Task: estimate the GGA-PBE result for monoclinic MoCrSi2(001) (P21) (d_slab = 14.1 Å).
Answer: work function 4.12 eV

Measurements on AuBr (P42/ncm) find a volume of 28.02 Å³/atom (diffraction).
Task: estimate the PET-OMAD-S+D3(BJ) (machine-learned potential) result for tetragonal AuBr (P42/ncm).
Answer: cell volume per atom 24.5 Å³ per atom